DFT results

formula & space group & theory & remark & net magnetic moment [μB/atom] & expt. \\
\hline
Ca$_3$F$_3$N & Pm$\bar{3}$m, #221 & r²SCANh & - & 0.00 & - \\
MnPSe$_4$ & I$\bar{4}$, #82 & r2SCAN meta-GGA & - & 0.67 & - \\
MgHfO$_3$ (magnesium hafnate) & R3c, #161 & r²SCAN0 & - & 0.00 & - \\
H$_3$MnSr & P4/mmm, #123 & r2SCAN meta-GGA & - & 0.00 & - \\
AuIn2 & R-3m & GGA-PBE & - & 0.00 & - \\
KCrSe2 & I-42d & r2SCAN meta-GGA & - & 0.75 & KCrSe2 (R-3m): saturation moment per atom = 0.6825 μB (in a saturating field, 2 K, vibrating-sample magnetometry) \\
Ra3As2S8 & C2/c & r²SCAN+rVV10 & - & 0.00 & - \\
KMnO₂ & Pmc2₁, no. 26 & r²SCAN+U & - & 0.00 & - \\
LiFeO$_2$ (lithium iron(III) oxide) & Pna2$_1$, #33 & HSE06 hybrid DFT & - & 0.00 & - \\
Ca$_3$Ge$_5$Ir$_3$ & R3m, #160 & r2SCAN meta-GGA & - & 0.00 & - \\
Na$_2$NbO$_6$Os & C2/m, #12 & r2SCAN meta-GGA & - & 0.00 & - \\
O$_3$SnTi & R3m, #160 & r²SCAN+rVV10 & - & 0.00 & - \\
AlCsSe$_2$ & C2/c, #15 & r2SCAN meta-GGA & - & 0.00 & - \\
ZrS$_2$ (zirconium disulfide) & P6$_3$mc, #186 & r²SCAN+rVV10 & - & 0.00 & - \\
Cs3CoCl5 & I4/mcm & r²SCAN+rVV10 & the magnetic order is undecided & 0.33 & - \\
Cl$_9$Cr$_2$Cs$_3$ & R3m, #160 & r²SCAN+U & the magnetic order is undecided & 0.00 & - \\
Mo$_4$NaS$_8$ & R3m, #160 & r2SCAN meta-GGA & - & 0.00 & - \\
C$_2$N$_2$NaRh & Cm, #8 & r2SCAN meta-GGA & - & 0.00 & - \\
Co$_5$Fe$_3$Si$_6$ & P$\bar{1}$, #2 & r2SCAN meta-GGA & - & 0.64 & - \\
SeTeTh & P2$_1$3, #198 & r2SCAN meta-GGA & - & 0.00 & - \\
Ag$_2$CrCs$_2$S$_4$ & P4$_2$/mcm, #132 & r²SCAN+rVV10 & the magnetic order is undecided & 0.22 & - \\
Ba$_3$HfNb$_2$O$_9$ & P$\bar{3}$m1, #164 & r2SCAN meta-GGA & the magnetic order is undecided & 0.00 & - \\
Cl$_6$InTl$_3$ & R$\bar{3}$, #148 & HSEsol & - & 0.00 & - \\
Be$_4$O$_5$Sr & P1, #1 & r²SCANh & - & 0.00 & - \\
AuI$_4$Li & Pc, #7 & optB86b-vdW & - & 0.00 & - \\
CuBeAs & P4/nmm & r2SCAN meta-GGA & - & 0.00 & - \\
Ag2Se7S11 & P1 & GGA-PBE & - & 0.00 & - \\
Ni4MnO5 & I4/m & r²SCAN+rVV10 & - & 0.00 & - \\
SnYZr & Pnma, #62 & r2SCAN meta-GGA & - & 0.54 & - \\
SiO$_2$ (silica) & Fd$\bar{3}$m, #227 & r2SCAN meta-GGA & - & 0.00 & - \\
CsO$_6$OsW & Imma, #74 & r2SCAN meta-GGA & - & 0.00 & - \\
Cd$_{13}$Cl$_{38}$LiTi$_6$ & P1, #1 & r²SCAN+U+rVV10 & the magnetic order is undecided & 0.02 & - \\